Ca3Ga4O9 (Cmm2) by HSE06 → calculated direct gap Eg^dir 4.44 eV, calculated E_gap with SO coupling 4.44 eV, crystallographic density Dx 4.20 g/cc, formation energy ΔEcp relative to the most competing phases -2 meV atom⁻¹
Mg3Nb2O8 (Cmce) by PBE0 → calculated direct gap Eg^dir 7.10 eV, crystallographic density Dx 4.12 g/cc
KNaO4S (P3m1) by HSE06 → calculated direct gap Eg^dir 7.26 eV
AsSbTe3 (P21/m) by HSE06 → calculated direct gap Eg^dir 0.55 eV
Cs2MgSnTe4 (I-42m) by HSE06 → calculated direct gap Eg^dir 2.20 eV
CsCu2Se4Ta (Ama2) by HSE06 → calculated direct gap Eg^dir 2.75 eV, calculated E_gap with SO coupling 2.68 eV
GaIn3Sb4 (I-42m) by HSE06 → calculated direct gap Eg^dir 0.43 eV
Mg2OTe (Pmmn) by HSE06 → calculated direct gap Eg^dir 3.00 eV, crystallographic density Dx 4.58 g/cc, formation energy ΔEcp relative to the most competing phases 137 meV atom⁻¹
BaGe3O9Sn (P-6c2) by HSE06 → calculated direct gap Eg^dir 5.00 eV
AsLiNiO4 (Imma) by r2SCAN+U → calculated direct gap Eg^dir 3.44 eV, calculated E_gap with SO coupling 3.44 eV
inverse spinel Zn2SnO4 (Imma) by r2SCANh → calculated direct gap Eg^dir 2.57 eV, calculated E_gap with SO coupling 2.57 eV, crystallographic density Dx 6.47 g/cc, formation energy ΔEcp relative to the most competing phases 19 meV atom⁻¹; vs measured: Zn2SnO4 (spinel, Fd-3m): density 6.393 g/cm³ (X-ray density)
defect chalcopyrite manganese selenogallate by HSE06 → calculated direct gap Eg^dir 2.76 eV, calculated E_gap with SO coupling 2.70 eV; vs measured: band gap 2.5 eV (single crystal, 298 K, optical absorption edge), band gap 2.67 eV (defective chalcopyrite, single crystal, 0 K, temperature-dependent optical absorption)